DFT results

## RhH₃ (R3̄c)
r²SCAN results
bulk modulus K: 83 GPa

## Cr3C2N (P-62m), (20-21) surface, no spin
r²SCAN results
WF: 3.93 eV

## rhombohedral YOF (R3̄m), (0001) face
r²SCAN results
valence band maximum below the vacuum level: 6.73 eV

## half-Heusler HfOsTe, (100) face
r2SCAN+rVV10 results
surface energy γ: 2.11 J/m²

## Sc₃GaZr₃O₁₂ (R3), temperature: 300, mass of: Sc, mass: 91.2
Boltzmann equation in the hybrid HSE06, with Sc's mass set to 91.2 results
wave-like tunneling fraction of κL at 300 K from the HSE06 Boltzmann transport equation with one element's atomic mass altered: 22.75 %
relative contribution of four-phonon processes to the scattering of heat-carrying modes at 300 K, from the HSE06 Boltzmann transport equation with the atomic mass of one element modified: 16.3 %
κL-weighted median phonon MFP at 300 K (HSE06 BTE, one element's atomic mass modified): 29.9 nm
κ_lat(300 K) along the a axis from the BTE with HSE06 force constants and mass substitution on one element: 3.19 W/mK
lattice thermal conductivity along the b axis at 300 K from the Boltzmann transport equation in HSE06 with the atomic mass of one element changed: 3.19 W/mK
HSE06 phonon thermal conductivity in the c direction at 300 K from the Boltzmann transport equation with the mass of one atomic species changed: 3.85 W/mK

## GeSi₂O₆ (P3₂)
r²SCAN results
cell volume per atom: 12.9 Å³/atom

## Ga₄Te₅ (R32)
r2SCAN+rVV10 results
formation energy: -0.33 eV per atom

## MoON (Pmn2₁)
r2SCAN, from the Fermi surface results
average plasma frequency ωp: 3.21 eV

## DyLuIrAu (F4̄3m)
r²SCAN results
formation energy: -0.92 eV per atom

## Bi₂Te₃ (P3̄m1), temperature: 600, bands: hse06, carriers: holes, doping: 19
strained cells' levels (r2SCAN, without spin-orbit coupling) results
hole deformation potential Ξh: 4.1 eV

## FeAlO₃ (R3c)
r2SCAN+U results
shear modulus G: 122 GPa
Young's modulus E: 312 GPa

## KCdP₃ (P2₁2₁2₁), (001) face
r²SCAN results
surface energy γ: 0.38 J/m²

## La2RuN3 (Immm)
r2SCAN+rVV10 results
maximum local magnetic moment: 0.96 μB
μ_0M_s: 0.00 T
magnitude of the spin polarisation P at the Fermi energy: 0.00 %
energetic preference for ferromagnetism over the lowest-lying alternative ordering: -79 meV per magnetic atom

## HfTa₂ (P3̄m1)
r2SCAN+D4 results
shear modulus G: 53 GPa
Young's modulus E: 144 GPa

## CdBe₂Te₃ (Cmc2₁), (110) face
r2SCAN+rVV10 results
valence band maximum below the vacuum level: 5.51 eV

## Be₂Mn₂Al₃Ir₅Se₁₆ (P2/m)
r²SCAN results
pressure coefficient of the highest zone-center phonon frequency: 10.50 cm⁻¹ per GPa
−∂ln ω/∂ln V of the highest-frequency phonon at Γ: 2.32
pressure slope dν/dP of the highest-wavenumber Raman band: 10.50 cm⁻¹ per GPa
γ_min for Γ-point modes with ω > 50 cm⁻¹: -0.60
bulk modulus from hydrostatic compression: 88 GPa
maximum zone-center phonon frequency without the nonanalytic correction: 398 cm^-1

## cubic perovskite SrTaO₃, (210) face
r²SCAN results
surface energy γ: 1.17 J/m²

## PbCu₂O₂ (C2/c), temperature: 300
Boltzmann equation in PET-OMAD, on a structure that the potential relaxed and DFT didn't results
mean phonon thermal conductivity κph at 300 K from the Peierls-Boltzmann equation with a learned interatomic potential: 1.48 W/mK
lattice contribution to the thermal conductivity at 300 K, maximum over all directions (Boltzmann transport, machine-learnt potential): 1.81 W/mK
lattice thermal conductivity along the least conductive direction at 300 K (BTE, machine-learned potential): 1.26 W/mK
κL,max/κL,min at 300 K (MLIP, BTE): 1.44
mean phonon thermal conductivity κph at 300 K for isotopically pure material (Boltzmann transport, machine-learned force field): 1.49 W/mK
mean relative phonon linewidth at 300 K (BTE, machine-learning potential): 4.05 %

## KTaO₃ (Pm3̄m), temperature: 300
HSE results
κL along the highest-κL direction (BTE, HSE06, 300 K): 6.43 W/mK
isotropic average of κl at 300 K in the absence of isotopic disorder (HSE06 Boltzmann transport calculation): 6.46 W/mK
proportion of heat-carrying phonon scattering due to 4-phonon interactions at 300 K (Peierls-Boltzmann equation, HSE06 hybrid functional): 30.8 %
phonon mean free path at 50% cumulative lattice thermal conductivity at 300 K (BTE, HSE06): 3.3 nm
300 K lattice thermal conductivity (LTC) along a from the Peierls–Boltzmann equation using HSE06: 6.43 W/mK
lattice thermal conductivity along the b axis at 300 K from the Boltzmann transport equation with HSE06: 6.43 W/mK
expt.: thermal conductivity = 13.4 W/(m K) (300 K, 3-omega)

## Bi2SF4 (R-3m), (10-11) surface
r2SCAN+rVV10 results
remark: perhaps lowered by a distortion
surface energy γ: 0.55 J/m²

## TiNb₄O₅ (R3̄m)
GGA-PBEsol results
mass per unit volume: 6.90 g/cm^3
decomposition energy ΔEd (compound minus competing phases): 10 meV atom⁻¹
N(EF): 0.35 per eV per atom

## Co2NiGaSn2 (Cmmm)
r²SCAN results
maximum local magnetic moment: 1.15 μB
μ_0M_s: 0.00 T
magnitude of the spin polarisation P at the Fermi energy: 0.00 %
energetic preference for ferromagnetism over the lowest-lying alternative ordering: -39 meV per magnetic atom

## HgTaS2 (P-6m2)
r2SCAN+rVV10 results
cell volume per atom: 21.5 Å³/atom

## ZnHfO₃ (R3̄c), (101̄4) face
r²SCAN results
surface energy γ: 1.38 J/m²